First-principles data

[GW (G0W0 from PBE)] indium arsenate (I41/a): calculated Eg (direct) = 2.834 eV
[r2SCAN+rVV10] V3CrSe8 (P-3m1) (remark: doubtful: two programs disagree under rVV10): density of states within about 0.4 eV of the Fermi energy = 0.526 states/eV per atom, mixing energy relative to VSe2 and CrSe2 in the P-3m1 structure = 4.867 meV/atom
[GGA-PBEsol] TlCdPCl6 (P312): harmonic mean of the directional hole effective masses = 1.129 m_e, GH = 6.40 GPa, E_VRH = 17.37 GPa, elastic constant C11 = 35.42 GPa, elastic constant C12 = 23.02 GPa
[GGA-PBEsol] Mg2ZrN2 (P-3m1): (ρλ)_ab = 15.00 10⁻¹⁶ Ω m², ρλ product along [001] = 46.49 10⁻¹⁶ Ω m², Voigt-Reuss-Hill Poisson ratio ν_VRH = 0.286
[HSE] Sb (I4/mmm): calculated energy band gap = 0.00 eV [experiment: Sb (amorphous): band gap 0.1 eV]
[HSE] InAl2P3 (I-4m2), +3% uniaxial deformation along [001], cell otherwise fixed: calculated Eg (direct) = 2.588 eV
[optB88-vdW] Ta2WTiC4 (Cmmm): volume = 10.8 A^3/atom
[GGA-PBEsol] barium tetrafluorostannate (P4/mmm): θD from the mean sound velocity = 270.4 K
[HSE] Sn2TiS3Se3 (P3m1), at 1 GPa: calculated energy band gap = 0.94 eV
[GGA-PBEsol] NbNiCo4 (F-43m): elastic constant C44 = 99.05 GPa, maximum local spin moment = 0.997 Bohr magnetons, Voigt-Reuss-Hill Poisson ratio ν_VRH = 0.313, polycrystalline longitudinal sound velocity = 6.158 km/s, speed of sound (shear waves, polycrystal) = 3.212 km/s, θD from the mean sound velocity = 474.4 K
[HISS] Ti4ZnInO2 (P-6m2), +2.4% (10-10) biaxial strain: volume = 13.8 A^3/atom
[GGA-PBEsol] WIr (P4/nmm): formation energy = -0.12 eV atom⁻¹
[GGA-PBEsol] copper tantalum nitride (I41/amd): calculated energy band gap = 0.71 eV [experiment: CuTaN2 (delafossite, R-3m): band gap 1.5 eV (powder, diffuse reflectance)]
[vdW-DF3-opt1] Ag3Pd (Pm-3m), in the unit cell of Ag3Cu: lowest zone-center optical phonon frequency (negative if imaginary) = 135.4 cm^-1
[HSE] CuBiS2 (Pnma), -2.4% uniaxial strain along [001], other dimensions held: calculated Eg (direct) = 1.446 eV [experiment: unstrained CuBiS2 (Pnma): band gap 1.65 eV]
[GGA-PBEsol] In2TeMoO8 (Cmmm): GH = 72.55 GPa, E_VRH = 188.4 GPa, Voigt-Reuss-Hill Poisson ratio ν_VRH = 0.298, polycrystalline longitudinal sound velocity = 6.273 km/s, speed of sound (shear waves, polycrystal) = 3.364 km/s, θD from the mean sound velocity = 481.4 K
[RS-DDH] AlScO3 (P21/m): calculated Eg (direct) = 7.296 eV
[r²SCAN] ScZn2SbS6 (R3) (remark: doubtful): static dielectric constant κ = 29.7
[GGA-PBEsol] strontium hafnate (R-3), -1% (0001) biaxial strain: strain energy Es = 2.722 meV/atom, mean in-plane normal stress in the tension-positive convention = -3.013 GPa
[GFN1-xTB (tight binding)] silicon (P21/m): calculated Eg (direct) = 0.352 eV [experiment: Si (Fd-3m): smallest direct gap 3.4 eV (298 K, at Γ)]
[GGA-PBEsol] Hf2ZrGa3 (Cmmm), +0.75% (001) biaxial strain: density of states within about 0.2 eV of the Fermi energy = 0.669 states/eV per atom, strain energy Es = 1.189 meV/atom, mean in-plane normal stress in the tension-positive convention = 1.332 GPa
[GFN1-xTB (tight binding)] SnGe3 (R3m): volume = 26.2 A^3/atom
[HSE] K3Sc2AlSb3H3 (R3) (remark: without LO-TO splitting): ω_max(Γ) = 1592 cm^-1
[PET-OMat-S (machine-learned potential)] Zn2InAl3O8 (R-3m): bulk elastic modulus = 166 GPa